First-principles data

1. Pb₃Se₃TeZn in R3m: r2SCAN+rVV10 volume per atom 28 Å3/atom
2. iron aluminum silicide (Fe₂AlSi) in P4/mmm, ε_biax = -1.2% in the (100) plane: PBEsol volume per atom 11 Å3/atom
3. Al₃AsGaSb₃ in Pmm2, ε_biax = +1.5% in the (100) plane: PBEsol volume per atom 28 Å3/atom
4. Ta-Ni-Cu compound TaNi₂Cu in I4̄m2: EAM (force field) volume per atom 12 Å3/atom
5. silver vanadium telluride (Ag₃VTe₄) in P4̄3m, ε_biax = -2% in the (110) plane: r2SCAN volume per atom 32 Å3/atom
6. Hg₆MgS₂Se₅ in R3m: MACE-MPA-0+D3(BJ) (machine-learned potential) volume per atom 28 Å3/atom
7. AlIn₃S₂Si₂ in C2: r2SCAN volume per atom 26 Å3/atom
8. Fe-In compound Fe₂In₃ in P3̄m1: PET-OMat-S (machine-learned potential) volume per atom 19 Å3/atom
9. Sc-Hf-Mo compound ScHfMo₄ in F4̄3m, at 5 GPa: TM volume per atom 17 Å3/atom
10. KSe4S4 in I-4: HSE06 volume per atom 34 Å3/atom
11. β-Ga2O3 in C2/m, -2% biaxial strain in the (001) plane: SevenNet-l3i5 (machine-learned potential) volume per atom 11 Å3/atom; vs experimental value: unstrained Ga2O3 (C2/m): volume 10.44 Å³/atom (273 K, diffraction)
12. manganese aluminum gallium nitride (Mn₆AlGaN₂) in Fm3̄m: PET-OMat-S (machine-learned potential) volume per atom 11 Å3/atom